DFT results

HgCd2STe2 (Imm2) / HSE06 hybrid DFT / calculated band gap 0.7 eV
Sc2Ge2Se5 (P-3m1) / GW (G₀W₀@PBE) / calculated band gap 1.1 eV
Nb2TiWO8 (Pm), +1% strain applied along the [001] axis / DFT (PBEsol) / calculated band gap 0.0 eV
ordered In0.25Ga0.25Sc0.5N (P-42m), lattice parameters set to InGaAl2N4 values / r2SCAN meta-GGA / calculated band gap 2.5 eV
NbRb3O8 (I-42m) / HSE06@PBE / calculated band gap 5.1 eV
ordered BiTe0.5Se0.5 (P3m1) / PBE+D3(BJ) (remark: doubtful: the gap is so narrow that the bands may be crossed or inverted) / calculated band gap 0.1 eV
AlN (P63/mmc) / GLLB-SC / calculated band gap 4.2 eV [measured: AlN (wurtzite, P63mc): band gap 6.2 eV (300 K, direct)]
mercuric bromide (HgBr2) (P42/nmc), -1% (001) biaxial strain / GW (G₀W₀@PBE) / calculated band gap 2.4 eV [measured: unstrained HgBr2 (Cmc21): band gap 3.6 eV (diffuse reflectance)]
ordered PbZr0.5Ti0.5O3 (Pmm2), -1.2% (010) biaxial strain / r2SCAN+rVV10 / calculated band gap 2.7 eV
TiMnO4 (Pmn21) / HSE06 hybrid DFT (remark: not the ground state) / calculated band gap 2.9 eV
tungsten disulfide (WS2) (P63/mmc), at 3 gigapascals / r2SCAN meta-GGA / calculated band gap 0.8 eV [measured: WS2 (layer-type, P63/mmc) at ambient pressure: band gap 1.35 eV]
rhombohedral antimony triiodide, at 8 gigapascals / HSE06@PBE / calculated band gap 2.1 eV [measured: SbI3 (R-3) at ambient pressure: band gap 2.2 eV]
AlCo4SiO8 (F-43m), +2.4% strain applied along the [111] axis / DFT (PBE) / calculated band gap 0.0 eV
Zn6S5Se (P3m1), biaxially strained by +1.5% in the (0001) plane, cell otherwise fixed / HSE06@PBE / calculated band gap 2.6 eV
B3 aluminum phosphide, +1.6% strain applied along the [110] axis / B3LYP / calculated band gap 2.9 eV [measured: unstrained AlP (sphalerite, F-43m): band gap 2.5 eV (298 K)]
ordered K2LiAs0.5P0.5 (Amm2), +1.5% (001) biaxial strain / DFT (PBE) / calculated band gap 0.7 eV
ordered In0.75Ga0.25N (Cc) / HSE06 hybrid DFT / calculated band gap 1.1 eV
Hf3C2 (P63/mmc) / rVV10 / calculated band gap 0.0 eV
Al2InBP4 (P3m1), -0.75% strain applied along the [0001] axis / DFT (PBEsol) (remark: doubtful: the gap is so narrow that the bands may be crossed or inverted) / calculated band gap 0.1 eV
SnSb2S2Te2, two-dimensional structure / r2SCAN+rVV10 / calculated band gap 0.5 eV
potassium nickel trifluoride (KNiF3) (P4/mmm) / DFT (PBEsol) / calculated band gap 0.4 eV [measured: KNiF3 (cubic perovskite, Pm-3m): band gap 6.2 eV (approximate value)]
hexagonal InNi2, at 1.5 gigapascals / vdW-DF-cx / calculated band gap 0.0 eV
NbHf3S8 (I-42m) / DFT-LDA / calculated band gap 0.0 eV
AlBN2 (P-6m2) / rev-vdW-DF2 / calculated band gap 3.0 eV
MgZnSe2 (P63mc), at 4 GPa / HSE06@PBE / calculated band gap 3.1 eV
orthorhombic tridymite (SiO2) (C2221) / r2SCAN+D3(BJ) / calculated band gap 6.4 eV [measured: SiO2 (amorphous, fused silica): band gap 9.0 eV (298 K)]
SnZrPb2O6 (I4mm) / DFT (PBEsol) / calculated band gap 2.3 eV
Cu3Pt (C2/m), -2.25% (100) biaxial strain / DFT (PBEsol) / calculated band gap 0.0 eV [measured: unstrained Cu3Pt (disordered fcc (A1), Fm-3m): band gap 0 eV (metallic, no gap)]
AlB2P2As (P3m1) / B3LYP / calculated band gap 1.9 eV
Mo3CrN4 (C2/m), +0.5% uniaxial strain along [0001] / HSE06 hybrid DFT / calculated band gap 0.0 eV
gallium phosphide (GaP) / PBE+D3 / calculated band gap 1.6 eV [measured: band gap 2.25 eV (zincblende, indirect)]
InGa2Al3As6 (Cm), -1.5% biaxial strain in the (001) plane, other dimensions held / WC / calculated band gap 0.8 eV